crystal; symmetry; case; method; remark; result; experiment
Zn6SeS2Te3; P31m; +0.8% biaxial strain in the (0001) plane; PET-OMat-S (machine-learned potential); -; volume 25.7 Å³ per atom; -
GaAl3O6 (gallium aluminum oxide); R3, #146; +1.5% axial strain in the [0001] direction; GGA-PBEsol; -; "energy relative to the unstrained cell 2.209 meV/atom; uniaxial stress, positive in tension 5.674 GPa"; -
HfMoS4 (hafnium molybdenum sulfide); P-4m2, #115; -; GGA-PBE; -; "density of states within about 0.2 eV of the Fermi level 0.174 states/eV per atom; spin polarisation near the Fermi level 32.31 %; largest spin moment on one atom 1.701 μB"; -
MoReSe4 (molybdenum rhenium selenide); P-6m2, #187; -; MACE-MPA-0 (machine-learned potential); doubtful: it includes the strain energy of another functional's geometry; energy of formation -0.35 eV per atom; -
SnGeSi2O8; Imm2, #44; -; HSE; -; theoretical smallest direct gap 4.549 eV; -
rock salt PbTe; Fm-3m, #225; -; PET-OMAD-S (machine-learned potential); -; energy of formation -0.37 eV per atom; formation enthalpy = -69.5 kJ/mol
LaLuO3 (lanthanum lutetium oxide); P3m1, #156; -0.8% axial strain in the [0001] direction; PBE+D3(BJ); -; "energy relative to the unstrained cell 0.323 meV/atom; uniaxial stress, positive in tension -0.895 GPa"; -
Zn6SSe5; C2/m, #12; -; GGA-PBE; -; energy of formation -0.41 eV per atom; -
cubic perovskite KSnI3; Pm-3m, #221; under 8 GPa pressure; DFT-LDA; doubtful: the k-mesh, or the interpolation on it, may be too coarse; lowest optical phonon at the zone centre (negative if imaginary) -49.44 cm⁻¹; -
3C-GeC; -; -; DFT-LDA; -; hole mass (harmonic mean over directions) 0.348 m_e; -
SrAl2ZrO6; P4/mmm; at 6 GPa; r2SCAN+D3(BJ); -; mean electron mass 0.63 electron masses; -
ZnTe (zinc telluride); P63mc, #186; under biaxial strain of -2% in the (0001) plane; DFT-LDA; -; "energy relative to the unstrained cell 7.315 meV/atom; mean in-plane stress, positive in tension -2.145 GPa"; -
In4TeSe2S; P3m1; -; PBE+D3; -; volume 30.9 Å³ per atom; -
YCuTi2O6 (yttrium copper titanium oxide); Pmn21, #31; -; GGA-PBEsol; -; volume 10.9 Å³ per atom; -
LiMg2Pt; Fm-3m; +1% biaxial strain in the (001) plane; PET-OMAD-S (machine-learned potential); without LO-TO splitting; top optical phonon 356 cm⁻¹; -
Zn2SSe; P3m1; +1.5% uniaxial strain along [11-20]; PET-OMat-S (machine-learned potential); -; "energy relative to the unstrained cell 1.227 meV/atom; uniaxial stress, positive in tension 1.175 GPa"; -
SrAl2SnO6 (strontium aluminum tin oxide); P4/mmm, #123; -; r²SCAN; doubtful; density of states within about 0.2 eV of the Fermi level 0.120 states/eV per atom; -
intermetallic Ni2CoSn; Fm-3m, #225; -; optB88-vdW; -; "density of states within about 0.2 eV of the Fermi level 1.588 states/eV per atom; mean Fermi velocity 1.892 10⁵ m/s; spin polarisation near the Fermi level -64.13 %; largest spin moment on one atom 1.432 μB"; -
PtSe2; -; sheet, on the lattice of PtS2; GGA-PBEsol; -; "mean distance to the nearest neighbour 2.474 Å; height between the outermost atoms 2.798 Å; mean distance from the Se site to its 3 nearest neighbours 2.474 Å"; -
Pt3NiGe2Si2; Pm, #6; under biaxial strain of +2% in the (100) plane; GGA-PBE; -; "density of states within about 0.2 eV of the Fermi level 0.331 states/eV per atom; energy relative to the unstrained cell 6.888 meV/atom; mean in-plane stress, positive in tension 3.123 GPa"; -
hexagonal diamond Si; -; -; SCC-DFTB (tight binding); without LO-TO splitting; top optical phonon 508 cm⁻¹; highest zone-centre phonon = 516 cm⁻¹ (4-layer polytype, powder, Raman at room temperature)
intermetallic Pt5SnPb; P4/mmm, #123; -; r²SCAN; doubtful: it includes the strain energy of another functional's geometry; energy of formation -0.23 eV per atom; -
SnSSe; -; sheet, +1.2% uniaxial strain along the shortest lattice vector; optB88-vdW; -; "hole mass (harmonic mean over directions) 0.399 m_e; energy relative to the unstrained cell 1.088 meV/atom; uniaxial stress, positive in tension 0.678 N/m"; -
Ga2InN3 (gallium indium nitride); R3, #146; -; PET-OMat-S (machine-learned potential); -; volume 13.1 Å³ per atom; -